Computed values

When 4H(b)-TaSe2 is calculated with optB88-vdW, the volume is 22 Å³ per atom. When it is measured, the volume is 21.67 Å³/atom (diffraction).
We ran r2SCAN on Fe3 Mn1 Sc2 (R-3m) and found that its shear modulus is 53 GPa and its Young's modulus is 135 GPa.